Task: estimate the WC result for tetragonal CrPt4 [No. 87] (keeping the CrRh4 lattice).
Answer: density of states N(E) averaged over approximately EF ± 0.2 eV 1.104 states/eV per atom

Task: estimate the DFT-LDA result for cubic CePt [No. 221].
Answer: net magnetic moment μ 0.3 μB/atom

Q: What does GGA-PBEsol give for triclinic In2Ga3AlAs6 [No. 1] (C2 configuration, 43% heteroatomic pairs)?
A: The atomic volume is 24 Å3/atom.

Q: What does r2SCAN+SOC give for orthorhombic V5AgC2 [No. 71] (remark: doubtful: it includes the strain energy of another functional's geometry)?
A: The ΔEf is -0.3 eV atom⁻¹.

Q: What does GGA-PBEsol give for monoclinic ZrGeO4 [No. 14]?
A: The atomic volume is 11 Å3/atom.
In the lab, ZrGeO4 (I41/a) shows a volume of 10.41 Å³/atom (diffraction).

Q: What does PET-OMat-S (machine-learned potential) give for monoclinic FeNi4Cu2 [No. 12]?
A: The lowest optical-branch frequency at the BZ center (negative for an imaginary mode) is 120.3 1/cm.

Q: What does GGA-PBEsol give for 8H-ZnS (-2.4% (11-20) biaxial strain)?
A: The theoretical E_gap is 2.1 eV.
As measured, unstrained ZnS (8H, P63mc) has a band gap of 3.83 eV.

Q: What does HSE give for orthorhombic Co2Pt2NiAl5 [No. 38] (+2.4% strain along [010], no Poisson relaxation)?
A: The density of states N(E) averaged over approximately EF ± 0.2 eV is 0.255 states/eV per atom and the spin polarization near the Fermi level is -0.32 %.

Q: What does MACE-MPA-0+D3(BJ) (machine-learned potential) give for hexaiodobenzene (C6I6) (-2.25% (001) biaxial strain)?
A: The energy difference ΔE with respect to the unstrained lattice is 1.090 meV atom⁻¹ and the mean in-plane normal stress in the tension-positive convention is -0.333 GPa.

Task: estimate the DFT-LDA result for orthorhombic FePd2 [No. 62].
Answer: theoretical E_gap 0.0 eV

Task: estimate the DD-RSH-CAM result for trigonal WSSe [No. 156] (P3m1 configuration, 13% heteroatomic pairs).
Answer: theoretical E_gap 1.5 eV
Experiment gives WSSe (R3m) an optical gap of 1.77 eV (film, 1 layer, 295 K, micro-photoluminescence peak).

Q: What does r²SCAN give for UWN4 [P4/mmm] (+1.5% biaxial strain in the (001) plane)?
A: The lowest optical-branch frequency at the BZ center (negative for an imaginary mode) is -485.6 1/cm.